Computed values

At the GGA-PBEsol level, monoclinic K₂SbNbO₆ (Pm, No. 6) (remark: doubtful: it relaxed to a cell whose proportions differ from the given one's by over 8%; without LO-TO splitting) shows a highest zone-center phonon of 794 cm-1.

At the SevenNet-0 (machine-learned potential) level, cubic rubidium trifluorocadmate (RbCdF₃) (Pm3̄m, No. 221) (fixed CsCdF₃ cell) (remark: without LO-TO splitting) shows a highest zone-center phonon of 322 cm-1.

At the GGA-PBEsol level, monoclinic Ga₂GeSiO₇ (Cm, No. 8) (remark: without LO-TO splitting) shows a highest zone-center phonon of 1102 cm-1.

According to GGA-PBEsol, tetragonal AgIn (P4/mmm, No. 123) (+1% equibiaxial strain in (100)) (remark: without LO-TO splitting) has a highest zone-center phonon of 127 cm-1.

According to LDA, wurtzite zinc monosulfide (+2.4% uniaxial deformation along [112̄0], cell otherwise fixed) (remark: without LO-TO splitting) has a highest zone-center phonon of 355 cm-1. Experiment gives unstrained ZnS (F-43m) a highest zone-centre phonon of 276.9 cm⁻¹ (inelastic neutron scattering at room temperature).

At the r²SCAN+D3(BJ) level, trigonal Cu₂InAlO₄ (P3̄m1, No. 164) (+2% equibiaxial strain in (101̄0)) (remark: without LO-TO splitting) shows a highest zone-center phonon of 731 cm-1.

At the GGA-PBEsol level, cubic CaPt (P2₁3, No. 198) (remark: without LO-TO splitting) shows a highest zone-center phonon of 228 cm-1.

According to PBE+D3(BJ), rhombohedral dibismuth triselenide (+2% equibiaxial strain in (0001)) (remark: without LO-TO splitting) has a highest zone-center phonon of 172 cm-1. As measured, unstrained Bi2Se3 (R-3m) has a highest zone-centre phonon of 172.5 cm⁻¹ (Raman).